| formula | symmetry | system | method | calculated minimum direct band gap [eV] | experiment |
|---|---|---|---|---|---|
| Pb2ZrTiO6 | P4mm | - | DFT (LDA) | 1.992 | - |
| TaNbSe5 | Cm | +3% uniaxial strain along [001] | HSE06@PBE | 1.295 | - |
| cadmium aluminum selenide | Fd-3m, cubic | - | DFT (LDA) | 1.197 | CdAl2Se4 (I-4): optical gap = 2.95 eV (assuming a direct transition, at room temperature, by optical transmittance and reflectance, on a single crystal) |
| NbTaNa2O6 | C2, monoclinic | - | revPBE | 3.942 | - |
| AlGaO3 | Cm, monoclinic | biaxially strained by +1.5% in the (001) plane, cell otherwise fixed | PBE0@PBE | 5.581 | AlGaO3 (alloy, R-3c): band gap = 6.45 eV (film, XPS energy-loss onset) |
| SnTiPb2O6 | Pmm2, orthorhombic | (001) biaxial strain, ε = +1.5% | DFT (LDA) | 2.043 | - |
| Cs2S3 | Cmc21 | - | HSE06@PBE | 2.452 | - |
| Ag6S2HCl | C2, monoclinic | - | HSE06@PBE | 2.364 | - |